First-principles data

- ruthenocene (C10H10Ru): TASK calculated minimum direct band gap 4.246 eV
- C24H16 (P2_1), pressurized to 8 GPa: HSE06+D3(BJ) calculated minimum direct band gap 0.661 eV, directionally averaged hole effective mass (harmonic mean) 1.022 m_0; vs experiment: C24H16 (P21): optical gap 2.21 eV (film, UV-vis absorption onset)